With HISS+SOC, we obtain for the (1 1 0) face of SrPbSe$_{2}$ in P4/mmm, No. 123 (thickness t = 18.4 Å) a CBM depth below vacuum of 3.60 eV. Calculations on the neutral Ca$_\text{Sn}$ defect in CaLaAuSn in F-43m, No. 216 (32-site supercell) with r²SCAN yield an average displacement of first-nearest-neighbor atoms away from the defect site of 0.163 Å and a maximum change in position of a host atom of 0.573 Å. Calculations on the (11-20) face of cesium strontium bromide (CsSrBr$_{3}$) in R3c, No. 161 (thickness t = 16.7 Å) with HSE06 yield a calculated energy band gap of 5.34 eV. Calculations on the Si$_\text{Ge}$ defect in La$_{4}$Ge$_{2}$As in I-42d, No. 122 (1 in every 8 substituted) with r²SCAN yield a length of lattice vector a of 9.339 Å, a unit-cell edge length c of 9.317 Å, a ⟨d$_{NN}$⟩ (dopant site, 8-fold coordination) of 3.224 Å and a relative variation of the volume per atom of -0.164 %. With AM05, we obtain for Ta$_{3}$VFe$_{4}$P$_{4}$ in Pm, No. 6 a calculated energy band gap of 0.00 eV. With r2SCAN+D4, we obtain for the neutral V$_\text{O}$ defect (site 2 of 2) in La$_{3}$LuO$_{6}$ in R-3, No. 148 (40-site supercell) a calculated maximum bandgap in the neighbourhood of the Fermi energy of 3.075 eV and a calculated energy separation between the highest filled and lowest empty states of 1.086 eV. With HSE06, we obtain for Zn$_{4}$SiGeO$_{8}$ in I-4, No. 82 an atomic volume of 11.9 Å^3/atom. Calculations on Hf$_{2}$TiNbN$_{4}$ in I-4m2, No. 119 with MACE-MPA-0 (machine-learned potential) yield an atomic volume of 11.0 Å^3/atom. With WC, we obtain for the (0 0 1) face of iron monoboride (FeB) in Pnma, No. 62 (thickness t = 4.0 Å) a DOS within ~0.2 eV of E$_{F}$ of 0.412 states/eV per atom, an electron spin polarization in an energy window around E$_{F}$ of -28.43 % and a largest single-site spin moment (m$_{max}$) of 2.248 Bohr magnetons. With vdW-DF-cx, we obtain for the Sr$_\text{Hf}$ defect in cotunnite hafnia in Pnma, No. 62 (1 in every 16 substituted) (remark: doubtful: it includes the strain energy of another functional's geometry) a ΔE$_{sub}$ of 7.01 eV. With HSEsol+SOC, we obtain for the (110) surface of Sc2HfCu in P4/mmm (8.9 Å film) a DOS within ~0.2 eV of E$_{F}$ of 0.800 states/eV per atom. With PBEsol, we obtain for K2NaCuF6 in Fm-3m a largest single-site spin moment (m$_{max}$) of 1.126 Bohr magnetons. Calculations on the (1 1 0) face of MgPtPdAl in F-43m, No. 216 (thickness t = 8.7 Å) with HSE06 yield a calculated energy band gap of 0.00 eV. Calculations on the Ni$_\text{Si}$ defect (site 2 of 2) in pseudowollastonite-type strontium metasilicate (1 in every 6 substituted) with r2SCAN+rVV10 yield a calculated maximum bandgap in the neighbourhood of the Fermi energy of 2.839 eV and a calculated energy separation between the highest filled and lowest empty states of 0.981 eV. With HSE12s, we obtain for KTlPb$_{2}$Br$_{6}$ in R3, No. 146 a calculated maximum bandgap in the neighbourhood of the Fermi energy of 3.131 eV and a calculated energy separation between the highest filled and lowest empty states of 3.131 eV. Calculations on Fe$_{2}$MnGeN in I4/mcm, No. 140 with PBEsol yield a length of lattice vector a of 5.156 Å, a unit-cell edge length c of 7.593 Å, a D$_{calc}$ of 8.335 g/cm^3, an avg. NN distance r$_{NN}$ of 1.974 Å and a mean bond length at the Fe site for 2-fold coordination of 1.869 Å. Calculations on Se substituting for Br in matlockite-type BaFBr in P4/nmm (1 in 8) with r²SCAN yield a calculated maximum bandgap in the neighbourhood of the Fermi energy of 3.599 eV and a calculated energy separation between the highest filled and lowest empty states of 0.824 eV. Measurements on undoped BaFBr (P4/nmm) find a band gap of 8.3 eV (excitation spectrum threshold). With PBEsol, we obtain for the neutral V$_\text{Ba}$ defect in Ba$_{2}$AgGa$_{4}$Ge$_{3}$ in P-4m2, No. 115 (30-site supercell) a DOS within ~0.4 eV of E$_{F}$ of 0.353 states/eV per atom. With r²SCAN, we obtain for the (0001) surface of RhAl3 in P63/mmc (3.9 Å film) a workfunction of 3.39 eV. Calculations on SnPt$_{2}$S$_{6}$ in C2/m, No. 12 with rev-vdW-DF2 yield an atomic volume of 20.6 Å^3/atom. Calculations on CdHg$_{2}$Te$_{3}$ in I-4m2, No. 119 with LDA (remark: doubtful: it includes the strain energy of another functional's geometry) yield a formation enthalpy of -0.20 eV per atom. Calculations on Cs2BaSn2S4 in C2/m with HSE06 yield an atomic volume of 34.3 Å^3/atom. Calculations on V$_{2}$CoNiSi$_{2}$ in R-3m, No. 166 with PBEsol+DMFT yield a largest lasting magnetic moment of any d shell in the paramagnetic regime of 0.901 Bohr magnetons, a maximum short-time (τ = 0) d-shell moment of 2.102 Bohr magnetons and a quasiparticle mass renormalisation of 1.814. Calculations on an atomically thin sheet of AuTlBr$_{4}$ in C2/m, No. 12 (2 layers thick) with r2SCAN+rVV10 yield a calculated direct gap E$_{g}$,dir of 1.222 eV.